Computed values

At the PBEsol level, trigonal SnSi3 (space group #156) shows a volume of 23.3 Å³ per atom.
Experiment gives RhY (Pm-3m) a volume of 19.77 Å³/atom (diffraction). At the MACE-MPA-0 (machine-learned potential) level, B2 RhY shows a volume of 20.3 Å³ per atom.
According to GW (G0W0 from PBE), antifluorite disodium selenide has a computed smallest direct gap of 3.561 eV.
Experiment gives KBr (Fm-3m) a shear modulus of 7.83 GPa (rock salt, 298 K, Hill average of single-crystal constants, ultrasonic pulse), a Young's modulus of 26.9 GPa (cubic, single crystal), a C11 of 34.5 GPa (293 K), a C12 of 5.8 GPa (NaCl type, single crystal, 298 K, adiabatic) and a C44 of 5 GPa (NaCl type, single crystal). At the PBEsol level, B1 potassium bromide shows a shear modulus (Hill average) of 8.17 GPa, a Young's modulus (Hill average) of 20.85 GPa, an elastic constant C11 of 36.99 GPa, an elastic constant C12 of 4.81 GPa and an elastic constant C44 of 5.00 GPa.
Measurements on Be (P63/mmc) find a volume of 8.11 Å³/atom (diffraction). According to PET-OMAD-S (machine-learned potential), Be (space group P63/mmc) has a volume of 7.8 Å³ per atom.
Experimentally, unstrained InAg3 (Pm-3m) has a volume of 17.79 Å³/atom (diffraction). According to PBEsol+D3(BJ), alpha′-InAg3 (space group #221) ((001) plane strained biaxially by -1.5%) (remark: doubtful: the k-mesh, or the interpolation on it, may be too coarse) has a volume of 16.9 Å³ per atom.
In the lab, TaC (NaCl type, Fm-3m) at ambient pressure shows a resistivity of 30 μΩ cm. According to PBEsol, B1 tantalum(IV) carbide (pressure: 4 GPa) has a resistivity at 300 K of 14.1 μΩ cm.
According to PBEsol, trigonal AlGaP2 (space group #156) (+2% (0001) biaxial strain, out-of-plane dimension fixed) has an energy relative to the unstrained cell of 10.22 meV/atom and a mean in-plane stress, positive in tension of 3.896 GPa.
According to PET-MAD-S 1.6 (machine-learned potential), tetragonal W2GeSi3 (space group #99) has an energy of formation of -0.18 eV per atom.
At the PBEsol level, tetragonal W2Ta (space group #139) shows a density of 18.71 g/cm³, a mean distance to the nearest neighbour of 2.743 Å, a lattice constant a of 3.184 Å, a lattice constant c of 9.604 Å and a mean distance from the Ta site to its 8 nearest neighbours of 2.782 Å.
According to LDA, hexagonal AuScO2 (space group #194) has a computed smallest direct gap of 1.885 eV.
At the PET-OMat-S+D3(BJ) (machine-learned potential) level, antifluorite dilithium selenide (pressure: 4 GPa) shows a mean lattice thermal conductivity at 300 K of 25.59 W/(m K) and a mean lattice thermal conductivity at 300 K with a single isotope of each element of 30.92 W/(m K).
At the r2SCAN level, trigonal Zr2As2S (space group #164) shows a mean electron mass of 0.50 electron masses.
According to PBEsol, tetragonal rubidium azide (RbN3) (space group #123) (pressure: 8 GPa) has a computed band gap of 3.64 eV.
According to LDA, tetragonal AlB2P2As (space group #119) (+1.5% uniaxial deformation along [001], cell otherwise fixed) has an energy relative to the unstrained cell of 2.616 meV/atom and a uniaxial stress, positive in tension of 3.796 GPa.
According to PBE+D3(BJ), brucite-type H2CdO2 ((0001) plane strained biaxially by +1%) (remark: doubtful) has a shortest distance from O to its first shell of neighbours of 0.969 Å and a longest distance from O to its first shell of neighbours of 0.969 Å.
According to PBEsol, Ga3Pt (space group Pm-3n) has a volume of 15.5 Å³ per atom.
In the lab, CdF2 (Fm-3m) at ambient pressure shows an electron mass of 0.4 m_e. According to PBE+SOC, cubic cadmium difluoride (pressure: 10 GPa) has a mean electron mass of 0.39 electron masses.
As measured, PtZn (P4/mmm) has a volume of 14.40 Å³/atom (diffraction). At the PET-OMat-S (machine-learned potential) level, hexagonal PtZn (space group #187) shows a volume of 15.0 Å³ per atom.
When Ir (Fm-3m) is measured, the volume is 14.15 Å³/atom (diffraction). At the r2SCAN level, fcc Ir (space group Fm-3m) shows a volume of 14.2 Å³ per atom.
According to PBEsol, cubic dirubidium selenide ((001) plane strained biaxially by -1.5%) (remark: without LO-TO splitting) has a top optical phonon of 106 cm⁻¹.
According to PBEsol, NaMgAs (space group P4/nmm) (-2% biaxial strain in the (001) plane) (remark: without LO-TO splitting) has a top optical phonon of 321 cm⁻¹.
At the PET-OMAD-S (machine-learned potential) level, gamma-CuTi-type AgTi shows a bulk modulus of 111 GPa.
At the PBEsol level, trigonal AlScN2 (space group #156) ((0001) plane strained biaxially by -4.5%) shows an elastic constant C13 of 137.2 GPa, an elastic constant C33 of 306.2 GPa, an elastic constant C44 of 31.63 GPa, an energy relative to the unstrained cell of 39.08 meV/atom, a mean in-plane stress, positive in tension of -12.40 GPa and a Poisson's ratio (Hill average) of 0.369.
Experimentally, LiCl (Fm-3m) has a band gap of 9.4 eV (NaCl structure). According to GW (G0W0 from LDA), rock-salt lithium chloride (space group #225) has a computed band gap of 9.06 eV.
According to r2SCAN, LaCu2 (space group P6/mmm) has a bulk modulus of 72 GPa.
At the PBEsol level, tetragonal ZnBa2N2 (space group #139) shows a mean electron mass of 0.88 electron masses.
According to PET-OMAD-S (machine-learned potential), tetragonal Cu2BaSe2 (space group #139) has an energy of formation of -0.88 eV per atom.
At the PBEsol level, HfTi3C4 (space group Pm-3m) shows a volume of 10.6 Å³ per atom.
According to PBEsol, trigonal WHfC2 (space group #164) has a density of 13.78 g/cm³, a mean distance to the nearest neighbour of 2.241 Å, a lattice constant a of 3.114 Å, a lattice constant c of 5.543 Å and a mean distance from the W site to its 6 nearest neighbours of 2.210 Å.
At the LDA level, TiSi2C3 (space group P3m1) (-0.75% biaxial strain in the (0001) plane) shows a volume of 10.7 Å³ per atom.
According to PET-OMAD-S (machine-learned potential), tetragonal BiCdK (space group #129) has an energy of formation of -0.33 eV per atom.